Computed values

At the vdW-DF2 level, Rb2Zn3(SeO3)4 in P21/c shows a V/N of 18 Å³/atom. Experimentally, Rb2Zn3(SeO3)4 (P21/c) has a volume of 17.32 Å³/atom (293 K, diffraction).

According to vdW-DF3-opt2, Ti2InC MAX phase has a V/N of 15 Å³/atom.

According to vdW-DF-cx, alpha-ZrW2O8 has a formation energy of -2.5 eV per atom.

At the rev-vdW-DF2 level, Be4Si2O7(OH)2 in Cmc21 shows a V/N of 9 Å³/atom. Experimentally, it has a volume of 8.94 Å³/atom (diffraction).

According to LAK, orthorhombic ZnSb in No. 61 has a lattice parameter a of 6.394 Å, a length of lattice vector b of 7.909 Å and a unit-cell parameter c of 8.379 Å. Measurements on ZnSb (Pbca) find a = 6.162 Å (orthorhombic ZnSb, single crystal, 9 K, single-crystal XRD, on the paper's own axes).

According to BEEF-vdW, tetragonal PbWO4 has a V/N of 16 Å³/atom. In experiments on it, the volume is 14.99 Å³/atom (290 K, diffraction).

According to DFT-r2SCAN, cubic Co3Al2Si3O12 in No. 230 has an atomisation energy per atom of 5.98 eV per atom.

According to vdW-DF2, Pb3BiV3O12 in Cc has a V/N of 18 Å³/atom.

According to DFT (LDA), monoclinic Mg7Si4O14(OH)2 in No. 5 has a calculated minimum direct band gap of 4.68 eV.

According to DFT-HSE06, trigonal ZrSeS in No. 156 has a formation energy of -1.7 eV per atom.

At the RPBE level, SbSeI in Pnma (remark: it relaxed far from the starting structure) shows a V/N of 51 Å³/atom. In experiments on it, the volume is 31.15 Å³/atom (diffraction).

At the revTPSS level, tetragonal ErAu2 in No. 139 shows a V/N of 20 Å³/atom. Experiment gives it a volume of 19.94 Å³/atom (diffraction).

At the DFT (LDA) level, tetragonal Cr5Si3 in No. 140 shows a formation energy of -0.4 eV per atom. Measurements on it find a formation enthalpy of -211.3 kJ/mol (tetragonal, 298 K).

At the B3LYP level, monoclinic Pb3Bi(PO4)3 in No. 9 (geometry optimized with r2SCAN) shows a calculated VBM–CBM gap of 5.5 eV.

At the r2SCANh level, galena (PbS) shows an electronic dielectric constant of 13.0. In experiments on PbS (Fm-3m), the electronic permittivity is 17.2 (NaCl type, 300 K).

At the HSE06+D3 level, rhombohedral Zn2In2S5 in No. 160 shows a calculated VBM–CBM gap of 1.1 eV. As measured, it has a band gap of 2.5 eV (IIIa, 300 K, direct, E perpendicular to c, reflection).

According to LAK, hexagonal Lu5In3 in No. 193 has a V/N of 28 Å³/atom.

According to optB86b-vdW, ZnSc2S4 in Fd-3m has a V/N of 20 Å³/atom.

According to r2SCAN0, orthorhombic AlOCl in No. 59 has a formation energy of -2.7 eV per atom. When AlOCl (Pmmn) is measured, the formation enthalpy is -794.8 kJ/mol (powder, 298 K, solution calorimetry).

According to SCAN, triclinic NbBr5 in No. 2 has a lattice parameter a of 6.637 Å, a length of lattice vector b of 7.205 Å, a unit-cell parameter c of 9.776 Å, an α of 109.07 °, a β of 90.86 ° and an interaxial angle gamma of 116.16 °.

At the DFT-PBEsol level, ferroelectric NaNO2 shows a lattice parameter a of 3.562 Å, a length of lattice vector b of 5.412 Å and a unit-cell parameter c of 5.527 Å. When NaNO2 (Imm2) is measured, a = 3.642, b = 5.375, c = 5.653 Å (diffraction, on the paper's own axes).

According to vdW-DF2, ZnAl2O4 spinel in No. 227 has a calculated minimum direct band gap of 3.72 eV.

At the PBE+D3 level, monoclinic LiN3 in No. 12 shows a K0 of 39 GPa. In the lab, it shows a bulk modulus of 19.1 GPa (equation of state).

At the B3LYP level, orthorhombic Ba2BiInSe5 in No. 36 (r2SCAN+rVV10 optimized structure) shows a calculated VBM–CBM gap of 2.1 eV. Experimentally, it has a band gap of 1.4 eV.

According to DFT-r2SCAN, alpha-NbO2 in No. 88 has an electronic dielectric constant of 9.73. As measured, it has an electronic permittivity of 7.4 (low-temperature tetragonal, along c, 298 K, IR reflectance oscillator fit).

At the revPBE level, monoclinic Nb3Se5Cl7 in No. 11 (remark: it relaxed far from the starting structure) shows a calculated VBM–CBM gap of 1.2 eV. Measurements on it find a band gap of 1.49 eV (monoclinic, 300 K).

At the DFT-HSE06 level, hexagonal Gd5Si3 in No. 193 shows a magnetic moment per atom of 4.8 μ_B/atom.

According to revTPSS, orthorhombic SiS2 (remark: it relaxed far from the starting structure) has a formation energy of -0.7 eV per atom. Measurements on it find a formation enthalpy of -250.6 kJ/mol, or -0.8658 eV/atom (298 K).

According to CAM-B3LYP, orthorhombic BaAg2SnS4 in No. 23 (geometry optimized with r2SCAN) has a calculated VBM–CBM gap of 4.0 eV. In the lab, it shows a band gap of 1.88 eV (orthorhombic, single crystal).

According to vdW-DF3-opt2, C15 ErPt2 has a V/N of 18 Å³/atom. In experiments on it, the volume is 18.11 Å³/atom (diffraction).

According to BEEF-vdW, AlB2-type TbB2 has a formation energy of -0.5 eV per atom.

According to PBE0, 1T-VSe2 has a spin magnetic moment of V of 1.23 μ_B.